Simulation summary

- rhombohedral cesium cadmium thallium germanide (Cs6CdTl6Ge6) [R-3]: DFT (PBEsol) bulk elastic modulus 8 GPa
- MAX-phase CGeTi2: DFT (r2SCAN) V/N 13.3 Å^3/atom
- rhombohedral thulium bismuth oxide (TmBiO3) [R-3]: hybrid DFT (HSE06) (remark: 4f moments left out) net magnetization 0.00 μB/atom
- monoclinic Ba4Ga2H2Li2P4S2Sr [Pm]: DFT (r2SCAN) net magnetization 0.00 μB/atom
- trigonal magnesium silver boride (Mg2AgB3) [P-3m1]: DFT (r2SCAN) theoretical density 4.46 g/cm3, E_compound − E_competing phases 38 meV atom⁻¹, cohesive energy 4.29 eV/atom, Fermi-level density of states 0.20 per eV per atom
- tetragonal Hf2La2O5S2 [I4/mmm]: hybrid DFT (HSE06) calculated band-gap energy 3.28 eV
- hexagonal lithium copper antimonide (LiCuSb) [P-6m2], (0001) surface: DFT (r2SCAN) surface formation energy 0.41 J/m²
- rhombohedral barium carbonate [R3m]: hybrid DFT (HSE06) low-frequency dielectric constant 8.4; vs experiment: BaCO3 (Pnma): static permittivity = 8.53 (powder, 291 K, dielectric measurement at 200 kHz)
- orthorhombic carborundum [Pnnm]: a calculation of effective masses (r2SCAN on HSE06's structure, without spin-orbit coupling) average hole effective mass 1.14 m_0, lowest hole effective mass in any crystal direction 0.71 m_0, maximum eigenvalue of the hole effective-mass tensor 1.79 m_0, hole density-of-states effective mass 1.58 m_0, vertical energy spacing from the valence band edge to the next band below 0.02 eV, closest approach in energy of the top valence band to the next lower band around the VBM 0.00 eV; vs experiment: SiC (phase not stated): hole mass = 1 m_e (mean value)
- hexagonal aluminium antimonide [P63mc]: DFT (r2SCAN) theoretical density 4.19 g/cm3, E_compound − E_competing phases -267 meV atom⁻¹, cohesive energy 3.34 eV/atom; vs experiment: AlSb (F-43m): density = 4218 kg/m³ (298 K), cohesive energy = 160 kcal/mol
- orthorhombic As3AuGaLi3Zn [C2221]: DFT (r2SCAN) net magnetization 0.00 μB/atom
- hexagonal molybdenum technetium carbide (MoTc2C2) [P63/mmc], (0001) surface: DFT (r2SCAN) surface formation energy 3.26 J/m²
- monoclinic hafnium tin sulfide (HfSn2S4) [C2/m], (100) surface: r2SCAN+rVV10 surface formation energy 0.25 J/m²
- cubic lead aluminum tantalum oxide (Pb2AlTaO6) [Fm-3m]: hybrid DFT (HSE06) net magnetization 0.00 μB/atom
- orthorhombic cesium gallium antimonide (CsGaSb4) [Pnma]: DFT (r2SCAN) net magnetization 0.00 μB/atom
- LuPd2Au2 [Cmmm], spin-orbit: if heavy: Ziman's formula (on r2SCAN's electron-phonon coupling, with PBEsol's spin-orbit correction) relative increase in electron-phonon resistivity with temperature at 300 K in r²SCAN (spin-orbit correction included, if any) 0.345 % per K